{"compound": "CrNiAs", "space_group": "P-62m", "system": "Ga substituting for As (next to 3 Cr and 6 Ni), 1 in 9", "method": "DFT-PBE", "substitution energy E_sub [eV]": 0.44}
{"compound": "6R-TaS2", "system": "atomically thin sheet, 1 layer", "method": "optB88-vdW", "DOS within ~0.2 eV of E_F [states/eV per atom]": 0.492}
{"compound": "ZrTi2 (11-20) surface", "space_group": "P-6m2, #187", "system": "11.7 Å film", "method": "DFT-r2SCAN", "E_surf [J m⁻²]": 2.05}
{"compound": "ordered Ta0.5Nb0.5C (110) surface", "space_group": "P4/mmm, #123", "system": "8.9 Å film", "method": "DFT-PBEsol", "DOS within ~0.2 eV of E_F [states/eV per atom]": 0.423}
{"compound": "PtAl2", "space_group": "I4/mmm", "system": "Ag substituting for Pt, under +1% of biaxial strain in the (001) plane, 1 in 8", "method": "DFT-PBE", "remark": "doubtful: it includes the strain energy of another functional's geometry", "substitution energy E_sub [eV]": 2.60}
{"compound": "In5GaTe2Se4", "system": "atomically thin sheet", "method": "DFT-PBE", "remark": "doubtful", "ionisation energy [eV]": 5.51}
{"compound": "Zr6CN5", "space_group": "P2/m, #10", "system": "P_N center (site 3 of 3), 1 in 10", "method": "DFT-r2SCAN", "DOS within ~0.4 eV of E_F [states/eV per atom]": 0.304}
{"compound": "Ni2InSb", "space_group": "Pmn21, #31", "method": "DFT-r2SCAN", "DOS within ~0.2 eV of E_F [states/eV per atom]": 0.350}
{"compound": "CdSnO3", "space_group": "C2/m, #12", "system": "V_Sn (q = 0) center, 30-atom cell, from the pure elements", "method": "DFT-PBE", "formation enthalpy [eV]": 9.96}
{"compound": "HfO2 (100) surface", "space_group": "P42/nmc, #137", "system": "8.9 Å film", "method": "vdW-DF-cx", "ionisation energy [eV]": 5.06}
{"compound": "MoSSe", "space_group": "P63mc", "system": "sheet, 3 layers", "method": "DFT-r2SCAN", "remark": "doubtful", "ionisation energy [eV]": 3.99}
{"compound": "MgSeO4", "space_group": "Cmcm", "method": "HSE03", "calculated largest E_g near the Fermi energy [eV]": 4.709, "calculated energy gap between occupied and unoccupied states [eV]": 4.709}
{"compound": "H2CdO2", "space_group": "P-3m1", "system": "sheet, 1 layer", "method": "r2SCAN+D3(BJ)", "ionisation energy [eV]": 4.65}
{"compound": "ordered HfS1.5Se0.5", "space_group": "Cm, #8", "system": "atomically thin sheet, 1 layer", "method": "DFT-HSE06", "ionisation energy [eV]": 6.51}
{"compound": "CsKSe (110) surface", "space_group": "F-43m, #216", "system": "8.5 Å film", "method": "DFT-PBEsol", "mean nearest-neighbour distance [Å]": 3.364, "height difference between the highest and lowest nuclei in the film [Å]": 6.168, "minimum interatomic distance [Å]": 3.270}
{"compound": "LiScTe2", "space_group": "R3m, #160", "method": "DFT-PBEsol", "a-axis lattice constant [Å]": 4.582, "cell parameter along the c axis [Å]": 21.37, "ρ [g cm⁻³]": 3.937, "mean nearest-neighbour distance [Å]": 2.705, "minimum interatomic distance [Å]": 2.639}
{"compound": "Na3Ag2F5", "space_group": "Immm, #71", "system": "O_F center (site 1 of 3), 10% O", "method": "DFT-PBE", "M_tot per cell [μB]": 0.998, "largest on-site spin moment [μB]": 0.266}
{"compound": "NbW3S8", "space_group": "Pmm2, #25", "method": "r2SCAN+D3(BJ)", "a-axis lattice constant [Å]": 3.210, "unit-cell parameter b [Å]": 12.25, "cell parameter along the c axis [Å]": 5.567}
{"compound": "ordered Mg2Sn0.5Si0.5O4", "space_group": "F-43m, #216", "method": "DFT-PBEsol", "excess enthalpy over a mechanical mixture of Fd-3m Mg2SiO4 and Fd-3m Mg2SnO4 [meV atom⁻¹]": 27.45}
{"compound": "tetragonal BaO2", "space_group": "I4/mmm", "method": "DFT-PBEsol", "average volume per atom [Å³ per atom]": 16.0, "lab value": "volume 16.52 Å³/atom (diffraction)"}
{"compound": "epsilon-Bi2O3", "space_group": "Pccn", "system": "(001) surface, 5.6 Å film", "method": "DFT-PBE", "ionisation energy [eV]": 6.47}
{"compound": "Ga3Al3As5Sb", "space_group": "P3m1", "system": "neutral As-on-Sb antisite, 48-atom cell, from the pure elements", "method": "DFT-PBEsol", "formation enthalpy [eV]": -0.58}
{"compound": "ordered Mg0.5Cd0.25Zn0.25O", "space_group": "Pm, #6", "system": "under +0.8% of biaxial strain in the (001) plane (on the ordered crystal's own axes)", "method": "DFT-PBEsol", "a-axis lattice constant [Å]": 5.369, "unit-cell parameter b [Å]": 3.351, "cell parameter along the c axis [Å]": 5.749}
{"compound": "Ag2Cu3Al5 (010) surface", "space_group": "C2/m, #12", "system": "4.1 Å film", "method": "DFT-PBEsol", "DOS within ~0.2 eV of E_F [states/eV per atom]": 0.465}